According to HSE06@PBE, a (11-20) slab of AlGaIn2N4 (P3m1, No. 156) (t_film = 5.1 Å) has an electron affinity (EA) of 4.45 eV.
At the PBE+D3(BJ) level, a nanosheet of BiSbSe2Te (R3m, No. 160) (thickness 1 layer) shows an electron affinity (EA) of 4.67 eV.
According to WC, a (100) slab of AgBr2Cl3LiNa3 (Imm2, No. 44) (t_film = 7.9 Å) (remark: doubtful: it includes the strain energy of another functional's geometry) has a specific surface energy of 0.36 J/m².
In the lab, bulk GaSe (P-6m2) shows a smallest direct gap of 2.13 eV (10 K, quoted from Cingolani 1988). At the HSE06@PBE level, a nanosheet of gallium selenide (P-6m2, No. 187) (thickness 1 layer) shows a theoretical min. direct gap of 2.937 eV.
According to PET-OMat-S (machine-learned potential), WMoGeSi3 (Amm2) has a K0 of 196 GPa.
According to MS2, La2ScAlO6 (Cm) (remark: doubtful: it includes the strain energy of another functional's geometry) has a ΔH_mix relative to LaScO3 (C2/m) and LaAlO3 (C2/m) of 21.19 meV/atom.
According to PW91, a neutral Sc vacancy (site 2 of 2) in Sc2Zn2InGaO8 (Cm) (28-atom cell, from the pure elements) (remark: doubtful: it includes the strain energy of another functional's geometry) has an E_form of 11.94 eV.
According to DFT-r2SCAN, a nanosheet of Pt2Se4Te2Ti has an average distance from each atom to its closest neighbor of 2.547 angstrom, a thickness excluding van der Waals radii of 3.368 angstrom, an a-axis length of 3.759 angstrom, a unit-cell edge length b of 18.89 angstrom and an avg. distance from Te to its 3 NNs of 2.691 angstrom.